PBE run on GeO2 (P43212) finished: lowest ω_opt(Γ) (< 0 if imaginary) = 66.84 cm^-1, ε_∞ (isotropic average) = 2.901; vs lab value: GeO2 (P42/mnm): electronic permittivity 4.1 (in the basal plane)
MACE-MPA-0 (machine-learned potential) run on orthorhombic ScLaO3, uniaxial strain ε = +3% along [100] finished: lowest ω_opt(Γ) (< 0 if imaginary) = 87.09 cm^-1